Calculated properties

- FePO4 in Cmcm, spins ferromagnetic: rSCAN (remark: doubtful: it includes the strain energy of another functional's geometry) heat of formation -2.1 eV per atom; vs experiment: FePO4 (phase not stated): formation enthalpy = -1297 kJ/mol
- cubic NbAg3S4 in P-43m, #215: GGA-PBE average electron effective mass 1.43 m_0
- W4Mo3N7 in P-6m2: GGA-PBEsol mean atomic volume 10 Å³/atom
- tetragonal ordered FeSe0.25Te0.75 in P4mm, #99: PBE+D3(BJ) a-axis length 3.582 Å, lattice constant c 12.23 Å, mass per unit volume 7.251 g cm⁻³, average nearest-neighbor distance 2.495 Å
- trigonal AlAg in P3m1, #156: GGA-PBE mean atomic volume 17 Å³/atom; vs experiment: AlAg (R-3m): volume = 17.18 Å³/atom (diffraction)
- cubic BiAlSr2O6 in Fm-3m, #225, at 3 GPa: GGA-PBEsol average electron effective mass 0.19 m_0
- rhombohedral Ni3PdSi6 in R-3m, #166: GGA-PBE mean atomic volume 14 Å³/atom
- cubic Ni2Ru in Fm-3m, #225: GGA-PBE total DOS at the Fermi energy 1.445 states/eV per atom, degree of spin polarisation around E_F -19.98 %, largest on-site spin moment 1.497 Bohr magnetons
- ordered PtSe0.5Te0.5, 2D slab: PBE+SOC DOS within ~0.2 eV of E_F 0.557 states/eV per atom
- fluorite-type cobalt disilicide in Fm-3m, #225: DFT-LDA DOS within ~0.2 eV of E_F 0.334 states/eV per atom, average electron speed at the Fermi level 7.607 10⁵ m/s, G_Hill 78.46 GPa, Hill-averaged Young's modulus 208.0 GPa, second-order elastic constant C11 273.8 GPa, second-order elastic constant C12 160.7 GPa; vs experiment: Young's modulus = 160 GPa, C11 = 225 GPa (single crystal, 298 K, ultrasonic), C12 = 138 GPa (single crystal, 298 K, ultrasonic)
- rutile WO2 in P42/mnm: PET-MAD-S 1.6 (machine-learned potential) (remark: without LO-TO splitting) highest phonon wavenumber at q = 0 (without LO–TO splitting) 735 cm⁻¹
- cubic CuZr3 in Pm-3m, #221, -1% uniaxial strain along [111]: r²SCAN mean atomic volume 20 Å³/atom
- rhombohedral ordered Ga0.5Al1.5O3 in R3, #146, +1.5% biaxial strain in the (0001) plane, other dimensions held: MACE-MPA-0 (machine-learned potential) lowest optical phonon frequency at Γ (imaginary shown as negative) 198.7 cm⁻¹
- AlB2-type yttrium diboride in P6/mmm, #191, +2.4% biaxial strain in the (0001) plane: GGA-PBEsol (remark: without LO-TO splitting) highest phonon wavenumber at q = 0 (without LO–TO splitting) 588 cm⁻¹
- InGa2Al2N5 in Cm: PET-MAD-S 1.6+D3(BJ) (machine-learned potential) bulk modulus B 190 GPa
- monoclinic ordered W0.25Mo0.75O3 in Pm, #6, +2.4% biaxial strain in the (001) plane: rVV10 longest W bond length in the first coordination shell 2.219 Å, strain component in the direction normal to (001) -3.366 %